Computed values

crystal  symmetry  case  method  remark  result  measured
C7H16F3NO3S  P-1  2 GPa  DD-RSH-CAM  -  calculated smallest direct gap 11.62 eV  -
MnRu2Co3  C2/m  -  DFT-r2SCAN  doubtful  formation energy 0.13 eV/atom  -
RbYS2  R-3m  shear strain of +2.4% between the [11-20] and [0001] directions  DFT (LDA)  -  calculated band gap 2.33 eV  RbYS2 (R-3m): band gap = 4.04 eV (doped, band edge in photoluminescence excitation)
NbWRuNi5  Pmm2  -2% biaxial strain in the (001) plane  DFT-PBEsol  -  density of states within about 0.2 eV of the Fermi level 1.200 states/eV per atom; energy relative to the unstrained cell 10.07 meV/atom; mean in-plane stress, positive in tension -6.764 GPa  -